| formula | symmetry | case | functional | E_form [eV atom⁻¹] | observed |
|---|---|---|---|---|---|
| pyrochlore Y2Ti2O7 | - | - | PBE | -3.33 | formation enthalpy = -3.65 eV/atom (powder, 298.15 K, oxide melt solution calorimetry) |
| orthorhombic PtSi | Pnma | - | vdW-DF3-opt2 | -0.66 | formation enthalpy = -120 kJ/mol (298.15 K) |
| monoclinic K2AgIn3Se6 | #15 | - | r2SCAN+D4 | -0.91 | - |
| tetragonal Mn3Ta2O8 | #88 | - | PBEsol | -2.15 | - |
| vulcanite CuTe | #59 | - | revPBE+D3 | 0.03 | formation enthalpy = -23.19 kJ/mol (powder, 298 K, high-speed emf) |
| alpha-Bi2O2(SeO3) | Aem2 | - | HSEsol | -1.12 | formation enthalpy = -1.169 eV/atom (polycrystal, 298.15 K, solution calorimetry) |
| LaAu2Ge2 | I4/mmm | - | PBE0 | -0.67 | - |
| Mo2S3 | P21/m | - | BEEF-vdW | -0.68 | formation enthalpy = -102 kcal/mol, or -0.8846 eV/atom (298 K) |
| B2 ZrCo | Pm-3m | - | PBE | -0.31 | formation enthalpy = -71.6 kJ/mol (298 K, direct synthesis calorimetry) |
| orthorhombic IrS2 | #62 | on the r2SCAN structure | RPA | -0.45 | formation enthalpy = -138 kJ/mol |
| tetragonal NdTe2 | #129 | - | BEEF-vdW | -1.24 | - |
| tetragonal SrMoO4 | - | - | revPBE+D3 | -2.50 | formation enthalpy = -371.3 kcal/mol (298 K) |